compound & symmetry & experiment & theory & static dielectric constant \\
\hline
Sr(BF4)2 & P-3m1 & - & r²SCAN and r²SCAN+rVV10 & 4.5 \\
chalcophanite (ZnMn$_3$O$_7$·3H$_2$O) & - & - & r²SCAN+U+rVV10 and HSE06 & 11.7 \\
Li$_4$Al$_3$Ge$_3$O$_{12}$Br sodalite & - & - & r²SCAN & 5.3 \\
SrFeF4 & I4/mcm & - & r²SCAN+U and HSE06 & 10.5 \\
C$_{14}$H$_8$N$_2$O$_6$U & P$\bar{1}$, #2 & - & r²SCAN and r²SCAN+rVV10 & 5.2 \\
PdAs$_2$O$_6$ & P$\bar{3}$1m, #162 & - & PBEsol+U & 11.6 \\
RbAuO & I4/mmm, #139 & - & r²SCAN & 6.4 \\
Ga$_2$V$_4$O$_9$ & C2/c, #15 & - & r²SCAN+U and HSE06 & 16.4 \\
Ba$_2$CrNbO$_6$ & P6$_3$/mmc, #194 & - & r²SCAN+U and PBEsol+U & 33.4 \\
PdBr2 & C2/c & - & r²SCAN and r²SCAN+rVV10 & 6.3 \\
InNbO$_4$ & C2/m, #12 & - & r²SCAN & 19.3 \\
Cd5Te4S & R3m & - & r²SCAN and r²SCAN+rVV10 & 10.7 \\
ordered Mg$_{0.75}$Cd$_{0.25}$O & Pmn2$_1$, #31 & - & r²SCAN & 6.6 \\
Rb$_2$SiS$_3$ & C2/m, #12 & - & r²SCAN and r²SCAN+rVV10 & 6.5 \\
BaTm$_2$S$_4$ & Pnma, #62 & - & r²SCAN and r²SCAN+rVV10 & 13.7 \\
perovskite BiInO$_3$ & Pna2$_1$, #33 & BiInO3 (Pnma): static permittivity 45 (film, impedance analyser) & r²SCAN & 44.7 \\